1. Sc2BiAlO6 (R3): DFT (PBE) C13 105.2 GPa, C33 203.6 GPa, C44 64.79 GPa, Hill-averaged Poisson ratio 0.321, aggregate compressional wave velocity VP 6.507 km s⁻¹, transverse elastic wave velocity in the polycrystal 3.343 km s⁻¹
2. YInN2 (I4_1/amd): DFT (PBE) C13 117.4 GPa, C33 280.9 GPa, C44 109.4 GPa, Hill-averaged Poisson ratio 0.255, aggregate compressional wave velocity VP 6.313 km s⁻¹, transverse elastic wave velocity in the polycrystal 3.620 km s⁻¹
3. γ-TiAl: r2SCAN meta-GGA C13 87.10 GPa, C33 185.8 GPa, C44 124.4 GPa, Hill-averaged Poisson ratio 0.234, aggregate compressional wave velocity VP 7.643 km s⁻¹, transverse elastic wave velocity in the polycrystal 4.503 km s⁻¹ [lab value: TiAl (γ, P4/mmm): Poisson's ratio = 0.238]
4. PbSi3C4 (P3m1): GFN1-xTB (tight binding) C13 74.71 GPa, C33 382.1 GPa, C44 87.15 GPa
5. SnCdS2 (P4/mmm): DFT (PBE) C13 29.38 GPa, C33 121.9 GPa, C44 22.40 GPa, Hill-averaged Poisson ratio 0.288, aggregate compressional wave velocity VP 4.336 km s⁻¹, transverse elastic wave velocity in the polycrystal 2.365 km s⁻¹
6. La2PbZrO6 (R-3): PBE+U C13 37.99 GPa, C33 116.5 GPa, C44 37.02 GPa, Hill-averaged Poisson ratio 0.288, aggregate compressional wave velocity VP 4.671 km s⁻¹, transverse elastic wave velocity in the polycrystal 2.548 km s⁻¹
7. Zn2SeTe (P3m1): DFT-LDA C13 35.96 GPa, C33 124.1 GPa, C44 22.81 GPa, Hill-averaged Poisson ratio 0.306, aggregate compressional wave velocity VP 4.143 km s⁻¹, transverse elastic wave velocity in the polycrystal 2.190 km s⁻¹
8. delta-AuSn (P6_3/mmc): DFT (PBEsol) C13 65.73 GPa, C33 169.2 GPa, C44 27.88 GPa, Hill-averaged Poisson ratio 0.381, aggregate compressional wave velocity VP 3.235 km s⁻¹, transverse elastic wave velocity in the polycrystal 1.419 km s⁻¹ [lab value: Poisson's ratio = 0.3 (δ, polycrystal, resonance)]
9. 1T-TiTe2 (P-3m1): PBE+D3(BJ) C13 23.18 GPa, C33 63.24 GPa, C44 28.41 GPa, directionally averaged bare plasma frequency 3.466 eV, basal-plane Drude plasma energy ħω_p 3.926 eV, ρ0λ averaged over transport directions 20.60 10⁻¹⁶ Ω m²
10. RhCuAl2 (P4/mmm): DFT (PBEsol) C13 141.6 GPa, C33 201.7 GPa, C44 108.1 GPa, Hill-averaged Poisson ratio 0.312, aggregate compressional wave velocity VP 6.091 km s⁻¹, transverse elastic wave velocity in the polycrystal 3.182 km s⁻¹
11. GaAlBP3 (P3m1): DFT (PBEsol) C13 52.11 GPa, C33 241.9 GPa, C44 51.93 GPa
12. BAlAsN (P3m1): DFT (PBEsol) C13 51.91 GPa, C33 342.1 GPa, C44 68.17 GPa, Hill-averaged Poisson ratio 0.227, aggregate compressional wave velocity VP 8.239 km s⁻¹, transverse elastic wave velocity in the polycrystal 4.897 km s⁻¹
13. bct Sn (I4/mmm): DFT-LDA C13 53.93 GPa, C33 84.00 GPa, C44 14.29 GPa, Hill-averaged Poisson ratio 0.384, aggregate compressional wave velocity VP 3.173 km s⁻¹, transverse elastic wave velocity in the polycrystal 1.378 km s⁻¹ [lab value: Sn (I41/amd): Poisson's ratio = 0.34 (298 K), transverse speed of sound = 1594 m/s (293 K); Sn (white, I41/amd): longitudinal speed of sound = 3.3 km/s (298 K)]
14. PdAu3 (P-6m2): DFT-LDA C13 140.5 GPa, C33 279.9 GPa, C44 24.45 GPa, Hill-averaged Poisson ratio 0.412, aggregate compressional wave velocity VP 3.700 km s⁻¹, transverse elastic wave velocity in the polycrystal 1.433 km s⁻¹
15. wurtzite AlP: DFT (PBE) C13 40.87 GPa, C33 169.0 GPa, C44 37.64 GPa, Hill-averaged Poisson ratio 0.267, Vickers hardness HV from an empirical formula 6.894 GPa, aggregate compressional wave velocity VP 7.891 km s⁻¹ [lab value: AlP (zincblende, F-43m): Knoop hardness = 500 kgf/mm² (300 K)]
16. WMo3Se2Te6 (P-6m2): rev-vdW-DF2 C13 11.72 GPa, C33 47.74 GPa, C44 18.79 GPa, Hill-averaged Poisson ratio 0.197
17. Li2BiNbO6 (R-3): DFT (PBEsol) C13 93.39 GPa, C33 206.9 GPa, C44 90.19 GPa, Hill-averaged Poisson ratio 0.248, aggregate compressional wave velocity VP 6.150 km s⁻¹, transverse elastic wave velocity in the polycrystal 3.559 km s⁻¹
18. hcp Fe: DFT (PBE) (remark: doubtful) C13 147.9 GPa, C33 599.6 GPa, C44 167.5 GPa, Hill-averaged Poisson ratio 0.240, aggregate compressional wave velocity VP 7.650 km s⁻¹, transverse elastic wave velocity in the polycrystal 4.473 km s⁻¹ [lab value: Fe (Im-3m): Poisson's ratio = 0.29 (Armco iron), longitudinal speed of sound = 5.95 km/s (polycrystal, 295 K), transverse speed of sound = 3224 m/s (293 K)]
19. B2NP (P3m1): GFN1-xTB (tight binding) C13 80.11 GPa, C33 621.4 GPa, C44 149.1 GPa, Hill-averaged Poisson ratio 0.184, Vickers hardness HV from an empirical formula 26.32 GPa, aggregate compressional wave velocity VP 12.08 km s⁻¹
20. Al2TeSe (R3m): PBE+D3(BJ) C13 10.67 GPa, C33 33.33 GPa, C44 9.00 GPa, Hill-averaged Poisson ratio 0.249
21. InGaSe2 (R3m): PBE+D3(BJ) C13 11.94 GPa, C33 35.99 GPa, C44 11.23 GPa
22. TaCu (P-6m2): DFT-LDA C13 108.2 GPa, C33 328.7 GPa, C44 61.36 GPa, Hill-averaged Poisson ratio 0.371, aggregate compressional wave velocity VP 4.314 km s⁻¹, transverse elastic wave velocity in the polycrystal 1.951 km s⁻¹
23. In2AlP2As (P3m1): DFT (PBE) C13 32.98 GPa, C33 122.3 GPa, C44 28.16 GPa, Hill-averaged Poisson ratio 0.275, Vickers hardness HV from an empirical formula 4.912 GPa, aggregate compressional wave velocity VP 4.948 km s⁻¹
24. Cs2NaI3 (P-3m1): DFT (PBEsol) C13 10.18 GPa, C33 19.53 GPa, C44 9.25 GPa